crystal & symmetry & case & theory & average volume per atom [Å3/atom] & experiment \\
\hline
WHf$_{2}$TiS$_{5}$Se$_{3}$ & Pm & - & r2SCAN+D3(BJ) & 21.4 & - \\
TiSnNbSe6 & Cm & - & PBE+D3(BJ) & 22.5 & - \\
Cu3Ge & P-6m2 & +1.5% biaxial strain in the (0001) plane & PET-OMat-S (machine-learned potential) & 13.6 & - \\
BaCr2SnO6 & P4/mmm & - & GGA-PBEsol & 11.3 & - \\
MgSc$_{7}$ & P$\bar{6}$m2 & under biaxial strain of -2.4% in the (0001) plane & PET-OMat-S (machine-learned potential) & 23.7 & - \\
beta-Si3N4 & P63/m & -0.75% biaxial strain in the (0001) plane & GFN1-xTB (tight binding) & 11.2 & unstrained Si3N4 (P63/m): volume 10.39 Å³/atom (200 K, diffraction) \\
MnP-type NiSi & Pnma & - & r²SCAN & 11.9 & volume 12.10 Å³/atom (diffraction) \\
Ca$_{3}$NCl$_{3}$ & Pm$\bar{3}$m & - & GGA-PBEsol & 21.5 & - \\
V$_{6}$FeNi & Pm$\bar{3}$ & - & GGA-PBE & 12.6 & - \\
Pb2SnTiO6 & P4/mmm & - & GGA-PBEsol & 12.8 & - \\
Ti$_{2}$MoN$_{3}$ & Immm & - & GGA-PBE & 9.8 & - \\
Ba$_{3}$C & P6$_{3}$/mcm & under biaxial strain of -1% in the (0001) plane & PET-OMat-S (machine-learned potential) & 46.7 & - \\